Pb2TeI2 (space group R-3m) by r2SCAN+rVV10 -> volume 39 Å³/atom
WO3 (space group R-3c) by r²SCAN -> volume 13 Å³/atom; vs observed: WO3 (P21/c): volume = 13.24 Å³/atom (diffraction)
ilmenite-type AgSbO3 by r²SCAN -> volume 14 Å³/atom; vs observed: AgSbO3 (Fd-3m): volume = 13.44 Å³/atom (298 K, diffraction)
CuAg2O4 (space group P-1) by r2SCAN+U -> volume 14 Å³/atom
NiCl2O6 (space group P2_1/c) by r2SCAN+U -> volume 14 Å³/atom
Re2WHfN6 (space group Cmcm) by r²SCAN -> volume 11 Å³/atom
Bi4Ba3O12 (space group Im-3) by GGA-PBEsol -> volume 16 Å³/atom
Ga2CdGeN4 (space group Pmn2_1) by r2SCAN+rVV10 -> volume 12 Å³/atom
AlTiLiB6 (space group P6mm) by r²SCAN -> volume 9 Å³/atom
Ta7Fe17Ga8 (space group I4mm) by r²SCAN -> volume 13 Å³/atom
AgYO2 (space group P2/c) by HSE06 -> volume 16 Å³/atom
α-MnS by r²SCAN -> volume 17 Å³/atom; vs observed: volume = 17.82 Å³/atom (diffraction)
Sc4SrO6 (space group Cmcm) by r2SCANh -> volume 12 Å³/atom
Pt3ZnO4 (space group P-43n) by r²SCAN -> volume 12 Å³/atom
V2CrFe2LiO8 (space group C222_1) by r2SCAN+U -> volume 10 Å³/atom
Ti3Mg2O8 (space group P4_332) by PBE0 -> volume 11 Å³/atom
GaIn4P5 (space group Cmc2_1) by HSE06 -> volume 25 Å³/atom
Ag2HgGeS4 (space group I-4) by r2SCAN+rVV10 -> volume 23 Å³/atom
Sc2B2Se (space group P-6m2) by r²SCAN -> volume 14 Å³/atom
Y3Ca2N4 (space group R-3m) by GGA-PBEsol -> volume 17 Å³/atom
BaLaNb2O3N3 (space group R3) by HSE06 -> volume 14 Å³/atom
Cu3GaS4 (space group I-42m) by r²SCAN -> volume 18 Å³/atom
NiCaH3 (space group Pm-3m) by r²SCAN -> volume 9 Å³/atom; vs observed: volume = 8.96 Å³/atom (diffraction)
BeOsSi (space group I4mm) by r²SCAN -> volume 11 Å³/atom
BaNa2O (space group I4/mmm) by r²SCAN -> volume 29 Å³/atom
Ba6CoSc2Ta3O18 (space group R-3m) by r2SCAN+rVV10 -> volume 14 Å³/atom
PtY (space group Cmcm) by r²SCAN -> volume 22 Å³/atom
W3Mg2O8 (space group P6_3mc) by r²SCAN -> volume 11 Å³/atom
V2O5 (space group P4_2/m) by r2SCAN+U -> volume 11 Å³/atom; vs observed: V2O5 (Pmmn): volume = 12.80 Å³/atom (292 K, diffraction)
BaMo4N5 (space group P4/mmm) by r²SCAN -> volume 13 Å³/atom
Sr4Ra2Ge3N4 (space group Ccce) by r²SCAN -> volume 26 Å³/atom
Sc2AuZn4NaO8 (space group R-3m) by GGA-PBEsol -> volume 12 Å³/atom